{"formula": "Al3 Co1 Ni1 Pt1", "sg": "C2/m", "case": "Pd-on-Pt substitution, 1-in-4 replacement", "xc": "DFT (r2SCAN)", "remark": "doubtful: it includes the strain energy of another functional's geometry", "substitution energy [eV]": 0.18}
{"formula": "WSeS", "sg": "C2/m", "case": "sheet, 1 layer", "xc": "PBE0@PBE", "electron affinity [eV]": 2.92}
{"formula": "Cd1 Na2 Pb1(110) slab", "sg": "F-43m", "case": "8.0 Å slab", "xc": "r²SCAN+SOC", "work function [eV]": 3.08}
{"formula": "cubic lead difluoride(111) slab", "case": "6.8 Å slab", "xc": "DFT (PBEsol)", "mean distance to the nearest neighbour [Å]": 2.410, "distance between the film's outermost nuclei [Å]": 4.624, "shortest distance between two atoms [Å]": 2.369}
{"formula": "S2 Se1 Zn3(100) slab", "sg": "Imm2", "case": "5.8 Å slab", "xc": "PBE+D4", "ionization energy [eV]": 5.87}
{"formula": "1T''-niobium(IV) telluride", "xc": "DFT (PBEsol)", "lattice constant a [Å]": 14.52, "lattice constant b [Å]": 3.602, "lattice constant c [Å]": 9.286, "density [g/cm³]": 7.604, "mean distance to the nearest neighbour [Å]": 2.733, "β of the conventional cell [°]": 110.1, "experiment": "a = 19.39, b = 3.642, c = 9.375 Å (distorted 1T (1T') monoclinic, 300 K, X-ray diffraction, on the paper's own axes), density 7.6 g/cm³"}
{"formula": "arsenic(III) telluride", "sg": "C2/m", "case": "ultrathin sheet, 1L nanosheet", "xc": "PBE+D3(BJ)", "electron affinity [eV]": 4.05}
{"formula": "B4 N3 P1", "sg": "Cm", "xc": "DFT (PBEsol)", "formation energy [eV/atom]": -0.83}